Simulation summary

HSE06+D3 run on Cd4I5Br3 (#6) finished: average volume per atom = 34.7 Å^3/atom
DFT-r2SCAN run on Ba8Pd4Te3S (#12) finished: average volume per atom = 38.4 Å^3/atom
DFT-PBEsol run on Y3RhNi (#11) finished: average volume per atom = 22.2 Å^3/atom
PET-MAD-S 1.6+D3(BJ) (machine-learned potential) run on Bi2S2Se (Immm) finished: average volume per atom = 29.5 Å^3/atom
SOGGA run on KRbTiBrCl5 (#44) finished: average volume per atom = 26.9 Å^3/atom
DFT-PBEsol run on Pb2Sn4TeSSe4 (#65) finished: average volume per atom = 27.4 Å^3/atom
DFT-r2SCAN run on Ba3SrSe3Te (Immm) finished: average volume per atom = 37.2 Å^3/atom
PET-OMat-S+D3(BJ) (machine-learned potential) run on Cd5S2Te3 (#44) finished: average volume per atom = 30.5 Å^3/atom
r²SCAN+rVV10 run on VCrRh10 (#8) finished: average volume per atom = 13.3 Å^3/atom
DFT-PBEsol run on BaTa2O6 (P-31m) finished: average volume per atom = 15.4 Å^3/atom
DFT-HSE06 run on Sr2Bi2O2S3 (#12) finished: average volume per atom = 22.9 Å^3/atom
DFT-PBEsol run on CaNi4Ga6 (#187) finished: average volume per atom = 14.5 Å^3/atom
PET-MAD-S 1.6 (machine-learned potential) run on Sn2GeSi4C3 (#8) finished: average volume per atom = 15.5 Å^3/atom
MACE-MPA-0 (machine-learned potential) run on CdHgTe2 (#122) finished: average volume per atom = 36.9 Å^3/atom
rSCAN run on pyrochlore-type Sc2Si2O7 finished: average volume per atom = 9.1 Å^3/atom; vs observed: Sc2Si2O7 (C2/m): volume = 11.47 Å³/atom (diffraction)
DFT-HSE06 run on Ba2SrIn2AsP3 (#8) finished: average volume per atom = 28.7 Å^3/atom